Simulation summary

Calculations on CoPt₂Ni (space group P3m1) (+3% biaxial strain in the (0001) plane) with DFT-PBEsol yield a total magnetic moment per atom of 0.8 μB/atom.
With PBE+rVV10L, we obtain for Sn₃GeO₈ (space group C2/m) an average volume per atom of 12 Å^3/atom.
Calculations on Tl₃AsS₃ (space group R3m) (at 1.5 GPa) with DFT-PBE yield a directionally averaged hole effective mass (harmonic mean) of 0.434 mₑ.
Calculations on Mg2TiSiO6 (space group R3) (-2.4% uniaxial strain along [11-20]) with DFT-PBE yield a calculated minimum direct band gap of 3.517 eV.
Measurements on TiC (Fm-3m) find a volume of 10.13 Å³/atom (diffraction). With PET-OMat-S (machine-learned potential), we obtain for titanium carbide (TiC) (space group P6̄m2) an average volume per atom of 11 Å^3/atom.
With MACE-MPA-0 (machine-learned potential), we obtain for AgScO₂ (space group P3m1) a frequency of the lowest Γ-point optical mode (negative values denote imaginary frequencies) of 46.99 cm^-1.
With PBE+U, we obtain for LiYMnO₄ (space group Pnma) an a-axis length of 11.30 Å, a b of 6.196 Å and a c of 5.205 Å.
In experiments on LaAs (Fm-3m), the bulk modulus is 92 GPa. Calculations on lanthanum arsenide (LaAs) (space group P6₃/mmc) (started as wurtzite) with RPBE yield a compression modulus of 47 GPa.
With DFT-r2SCAN, we obtain for NaLiY₂Se₄ (space group Cm) a formation energy from the elements of -2.0 eV per atom.
With DFT-r2SCAN, we obtain for InGa₆Sb₇ (space group R3m) (+2% uniaxial strain along [11-20], other dimensions held) an energy relative to the unstrained structure of 3.323 meV atom⁻¹ and a σ (uniaxial, tension positive) of 1.826 GPa.
With MACE-MPA-0 (machine-learned potential), we obtain for Nb₂CuCo (space group P4/mmm) (-3% uniaxial strain along [110]) an average volume per atom of 15 Å^3/atom.
With DFT-PBE, we obtain for TlSe-type InGaSe2 (space group I4/mcm) (-1.5% biaxial strain in the (100) plane) an average volume per atom of 26 Å^3/atom.
Calculations on a sheet of Hf₃S₅Te (+6% biaxial strain in its plane) with HSE06@PBE (remark: doubtful) yield an electron affinity (EA) of 4.3 eV.
With DFT (LDA), we obtain for 3C-BaCrO₃ (remark: not the ground state) a compression modulus of 185 GPa.
With PET-MAD-S 1.6 (machine-learned potential), we obtain for MgCu₇S₆Se₂ (space group P3m1) a compression modulus of 83 GPa.
Calculations on Fe₂PdNiB₂ (space group Cm) with DFT-PBEsol yield an average volume per atom of 9 Å^3/atom.
With GFN1-xTB (tight binding), we obtain for NaTi3Se6 (space group P-3m1) (remark: doubtful: it relaxed to a cell whose proportions differ from the given one's by over 8%) a calculated energy gap of 0.0 eV.
With DFT-PBEsol, we obtain for Mg₂SSe (space group P4̄m2) (-0.8% uniaxial strain along [001]) an a-axis length of 4.112 Å, a c of 5.736 Å, a mass density of 2.733 g cm⁻³, an average nearest-neighbor distance ⟨dNN⟩ of 2.485 Å, a shortest Se–neighbor distance in the first coordination shell of 2.552 Å and a maximum first-shell bond length around selenium of 2.552 Å.
Calculations on Zn₈S₄Te₃Se (space group P3m1) with DFT-PBE yield a formation energy from the elements of -0.6 eV per atom.
With PBE+D3(BJ), we obtain for NaAlTe₂ (space group I4/mcm) (at 1 GPa) a CBM effective mass of 0.27 mₑ.
With DFT-PBEsol, we obtain for ScGa₂AlN₄ (space group Pm) a CBM effective mass of 0.26 mₑ.
With PBE+D3(BJ), we obtain for MgZnSSe (space group P3m1) a frequency of the lowest Γ-point optical mode (negative values denote imaginary frequencies) of 64.56 cm^-1.
With DFT (LDA), we obtain for CoAg (space group P6̄m2) a DOS within ~0.2 eV of EF of 1.339 states/eV per atom, a Fermi-surface average of vF of 2.699 10⁵ m/s, a spin polarization near EF of -76.44 % and a max. atomic spin moment ms of 1.681 μ_B.
In the lab, unstrained ScCl3 (R-3) shows a volume of 26.11 Å³/atom (293 K, diffraction). With DFT (LDA), we obtain for ScCl3 (space group R-3) (+1.5% biaxial strain in the (0001) plane) an average volume per atom of 24 Å^3/atom.